DFT results

When Na2YTe2F (space group Cmmm) is calculated with DFT (PBE), the reciprocal of the direction-averaged inverse hole effective mass is 0.674 m_0, the VRH shear modulus G is 19.10 GPa, the aggregate Young's modulus Y (VRH) is 48.63 GPa, the isotropic Poisson ratio (VRH) is 0.273 and the longitudinal sound speed in the polycrystalline material is 3.949 km/s.

We ran PBE+D3(BJ) on Sn3S2Se4 (space group R3) (P = 1.5 GPa) and found that its lowest ω_opt(Γ) (< 0 if imaginary) is 61.19 cm^-1.

We ran PET-OMat-S (machine-learned potential) on CoCuGa3 (space group P3m1) and found that its heat of formation is -0.22 eV atom⁻¹.

We ran DFT (PBEsol) on Li3Mg3Ag2 (space group Amm2) and found that its heat of formation is -0.15 eV atom⁻¹.

We ran GW (G0W0@PBE) on lead metastannate (space group P4mm) (same cell size and shape as PbTiO3) and found that its computed band gap Eg is 3.41 eV. In the lab, unstrained PbSnO3 (Fd-3m) shows a band gap of 2.8 eV (powder, UV-vis diffuse reflectance).

When BaMn2HfO6 (space group R3) is calculated with PET-OMat-S (machine-learned potential) (remark: without LO-TO splitting), the highest Γ-point phonon frequency is 593 cm^-1.

We ran revTPSS on 15R-SiC (space group R3m) (+2.4% biaxial strain in the (0001) plane) and found that its volume per atom is 10.8 Å^3/atom. Measurements on unstrained SiC (P3m1) find a volume of 10.35 Å³/atom (diffraction).

We ran PET-MAD-S 1.6 (machine-learned potential) on Nb2CuAl (space group Pmmm) (remark: without LO-TO splitting) and found that its highest Γ-point phonon frequency is 346 cm^-1.

We ran DFT-LDA on Ti6C5N (space group P-3m1) and found that its density of electronic states g(E) within roughly 0.4 eV on either side of the Fermi level is 0.210 states/eV per atom.

We ran LDA+U on ordered BaZr0.5Ti0.5O3 (space group Amm2) and found that its me* is 0.68 m_0.

When ordered In0.5Al0.5N (space group P3m1) (+1% biaxial strain parallel to (0001)) is calculated with PBE+D3(BJ), the reciprocal of the direction-averaged inverse hole effective mass is 0.425 m_0.

When NaPb5 (space group P-421m) is calculated with WC, the computed band gap Eg is 0.00 eV.

When ordered Cd1.5Mg0.5GeO3 (space group P4mm) is calculated with MACE-MPA-0 (machine-learned potential) (remark: doubtful: it includes the strain energy of another functional's geometry), the heat of formation is -1.13 eV atom⁻¹.

When Na3AsSe4 (space group I-43m) is calculated with DFT (PBEsol), the volume per atom is 24.2 Å^3/atom.

We ran PBE+D3(BJ) on AuGaCl4 (space group C2/m) (P = 1 GPa) and found that its a-axis lattice constant is 11.39 Å, its b-axis length is 3.529 Å, its unit cell dimension c is 6.819 Å, its density is 5.108 g/cc, its nearest-neighbor distance averaged over all atoms is 2.435 Å and its shortest bond length from Cl to its first coordination sphere is 2.331 Å.

When GaAlN2 (space group P2/m) is calculated with DFT (PBEsol), the volume per atom is 8.9 Å^3/atom.

We ran DFT-LDA on ferroelectric lithium tantalate (remark: doubtful) and found that its me* is 0.91 m_0.

We ran DFT (PBE) on wurtzite CdSe (space group P63mc) (+1.5% uniaxial strain along [11-20]) and found that its E(ε) − E(0) is 0.853 meV/atom and its uniaxial stress (+ tensile, − compressive) is 0.605 GPa.

We ran GW (G0W0@PBE) on rutile GeO2 (space group P42/mnm) and found that its computed band gap Eg is 3.63 eV. In experiments on it, the band gap is 4.68 eV (rutile).

We ran PBE+U on EuIrIn (space group Pnma) and found that its volume per atom is 23.6 Å^3/atom.

When NbSnO4 (space group P2/c) is calculated with MACE-MPA-0 (machine-learned potential), the volume per atom is 13.2 Å^3/atom.

When NaSbTe2 (space group R-3m) is calculated with PBE+D3(BJ), the volume per atom is 30.4 Å^3/atom.

We ran r2SCAN meta-GGA on cubic hafnium dioxide (space group Fm-3m) and found that its computed band gap Eg is 4.27 eV. When HfO2 (monoclinic, P21/c) is measured, the band gap is 5.7 eV.

We ran MS2 on Y2ZnSe4 (space group P3m1) (P = 1.5 GPa) and found that its computed band gap Eg is 0.61 eV.